- TaCrAl10 (P312): PBE (remark: doubtful: it includes the strain energy of another functional's geometry) formation energy per atom -0.1 eV atom⁻¹
- HgSO4 (F-43m): WC atomic volume 26 A^3/atom [measured: HgSO4 (Pmn21): volume 12.59 Å³/atom (diffraction)]
- Ni3AgAl4 (Cmmm), -1.5% biaxial strain in the (001) plane: CHGNet 0.3.0 (machine-learned potential) strain-induced change in total energy 1.862 meV per atom, average of the two in-plane principal stresses (tension taken as positive) -1.158 GPa
- In4SSeTe4 (C2/m), external pressure of 4 GPa: PBE+D3(BJ) DOS near EF (about ±0.2 eV) 0.367 states/eV per atom
- Zr2InSi (P63/mmc): TPSS DOS near EF (about ±0.2 eV) 0.597 states/eV per atom
- ZnSiSe3, free-standing 2D crystal: PBEsol (remark: without LO-TO splitting) maximum zone-center phonon frequency (no LO-TO splitting) 425 1/cm
- InSbSe2Te (R3m), (0001) biaxial strain, ε∥ = +2%, ε⊥ = 0: PBE+D3(BJ) (remark: without LO-TO splitting) maximum zone-center phonon frequency (no LO-TO splitting) 176 1/cm
- B2 FeAl: PBE DOS near EF (about ±0.2 eV) 1.110 states/eV per atom, avg. Fermi velocity vF 3.049 10⁵ m/s, spin polarization near EF -75.48 %, GH 98.06 GPa, aggregate Young's modulus Y (VRH) 248.2 GPa, maximum spin magnetic moment on a single atom 0.735 μ_B [measured: Young's modulus 263 GPa (ordered bcc), ordered moment 0 μB (for Fe)]
- β-Ge3N4 (P63/m), +2% biaxial strain in the (0001) plane: PBE calculated smallest direct gap 1.340 eV
- Al5InGa2N2As6 (Pm): PET-MAD-S 1.6 (machine-learned potential) bulk modulus K 81 GPa
- Cu5Co3 (P-6m2): PBE DOS near EF (about ±0.2 eV) 1.134 states/eV per atom, spin polarization near EF -72.82 %, maximum spin magnetic moment on a single atom 1.659 μ_B
- beta-GaAlO3 (C2/m), uniaxially strained by -3% along [010]: PBEsol electron effective mass 0.30 mₑ
- Sc2InAlN4 (I-4m2), +0.8% (100) biaxial strain: GW (G0W0 from PBEsol) calculated bandgap 2.7 eV
- W2MoO9 (Cmmm), +1% (001) biaxial strain: PBEsol longest O–X distance (X = first-shell neighbor) 1.922 Å, (001) out-of-plane strain -0.111 %
- Li2ZrWO6 (R3): vdW-DF-cx (remark: doubtful) electron effective mass 1.18 mₑ
- Si4GeCSn2 (Cm): LDA atomic volume 20 A^3/atom